crystal & space group & case & experimental value & method & remark & computed E$_g$ [eV] \\
\hline
Li$_2$TaNbO$_6$ & R3, #146 & - & - & HSE06@PBE & - & 5.47 \\
Ti$_2$Nb$_3$VN$_6$ & P3m1, #156 & +1% biaxial strain parallel to (0001) & - & PBEsol & - & 0.00 \\
Se$_3$Cl$_2$ & P2$_1$/c, #14 & uniaxial strain ∥ [100]: +1.2% & - & LDA & - & 1.53 \\
Ga$_5$AlN$_6$ & P3m1, #156 & +0.8% biaxial strain parallel to (0001) & - & PBEsol & - & 2.10 \\
Ca$_2$HfZrO$_6$ & P4/mmm, #123 & cell parameters taken from Sr$_2$HfZrO$_6$ & - & PBEsol & - & 3.37 \\
ZnGeS₂ & R-3m, #166 & - & - & LDA & - & 0.00 \\
GaAlN$_2$ & R3m, #160 & +1.5% [11-20] uniaxial strain, lateral dimensions fixed & - & PBE0@PBE & - & 4.51 \\
Na$_3$BS$_3$ & C2/c, #15 & +3% shear deformation between [001] and [010] & - & PBEsol+D3 & - & 2.46 \\
willemite-II Si$_3$N$_4$ & - & +1% biaxial strain parallel to (001) & unstrained Si3N4 (amorphous): band gap 5.0 eV (stoichiometric) & PBE0@PBE & - & 6.13 \\
SnSi$_2$GeO$_8$ & P-4m2, #115 & - & - & HSE03 & - & 4.92 \\
Sc$_2$InGaO$_6$ & Cm, #8 & Cm atomic arrangement with 29% mixed pairs & - & PBEsol & doubtful: the cell's symmetry or starting geometry may have kept it from a lower structure & 3.01 \\
cubic perovskite BaTiO$_3$ & - & - & band gap 3.41 eV (thermal gap from high-temperature equilibrium conductivity (above 600 C), conductivity minimum vs PO2) & GW (G0W0@PBE) & - & 3.03 \\
Pd2GeSi & P21/m & +1.5% shear strain between [001] and [100] & - & PBEsol & - & 0.00 \\
Ni$_2$AlSb & P4mm, #99 & +3% biaxial strain parallel to (100) & - & LDA & - & 0.00 \\
TiSiO$_4$ & Cmmm, #65 & uniaxial strain ∥ [100]: -2.25% & - & GW (G0W0@PBE) & - & 2.74 \\
Si$_3$GeO$_8$ & Pmmm, #47 & +1.5% [100] uniaxial strain, lateral dimensions fixed & - & PBE0@PBE & - & 6.58 \\
Sc$_2$AgCuCl$_8$ & P-4, #81 & +4.5% biaxial strain parallel to (110) & - & r²SCAN+rVV10 & - & 2.36 \\
CsPbClBr$_2$ & P4/mmm, #123 & uniaxial strain ∥ [100]: -1.5% & unstrained CsPbClBr2 (phase not stated): band gap 2.57 eV (polycrystal) & LDA & - & 1.05 \\
Sr3CdFe2O6 & C2/m & -0.8% biaxial strain in the (100) plane & - & PBE & - & 0.00 \\
RbLiCu$_2$Te$_2$ & P-3m1, #164 & - & - & LDA & - & 0.51 \\
TaVO$_5$ & Pmn2$_1$, #31 & - & - & HSE06 & - & 3.09 \\
calcite-type InBO$_3$ & - & -4.5% biaxial strain parallel to (10-10) & unstrained InBO3 (R-3c): band gap 5.4 eV (powder) & HSE06@PBE & - & 4.89 \\
rocksalt KBr & Fm-3m, #225 & P = 3 GPa & KBr (NaCl structure, Fm-3m) at ambient pressure: band gap 7.5 eV (approximate value) & r²SCAN & - & 5.49 \\
InGa$_2$PAs$_2$ & Imm2, #44 & -2% biaxial strain parallel to (001) & - & HSE06@PBE & - & 1.14 \\
HfSnO4 & P4/mmm & at 4 GPa & - & HSE06@PBE & - & 2.49 \\
Ni4GeSi3 & R3 & -1.5% biaxial strain in the (10-10) plane & - & LDA & - & 0.00 \\
α-HgS & - & -0.75% biaxial strain parallel to (10-10) & unstrained HgS (P3221): band gap 2.27 eV (roughly, an optical gap, at an unstated temperature) & HSE06@PBE & - & 1.90 \\
NaLaZr$_2$O$_6$ & I-42m, #121 & - & - & rev-vdW-DF2 & - & 3.66 \\
cubic AlSb & - & uniaxial strain ∥ [110]: -1.6% & unstrained AlSb (zincblende, F-43m): band gap 1.58 eV (300 K) & PBEsol & - & 1.00 \\
hexagonal GaS & - & uniaxial strain ∥ [1-100]: +0.75% & unstrained GaS (P63/mmc): band gap 2.5 eV & GLLB-SC & - & 2.53 \\
ZnHfP$_2$ & R3m, #160 & P = 4 GPa & - & PBEsol & - & 0.46 \\
Bi$_2$Al$_2$As$_3$I$_3$ & - & nanosheet, cell parameters taken from Bi$_2$Al$_2$As$_3$Br$_3$ & - & rVV10 & - & 0.89 \\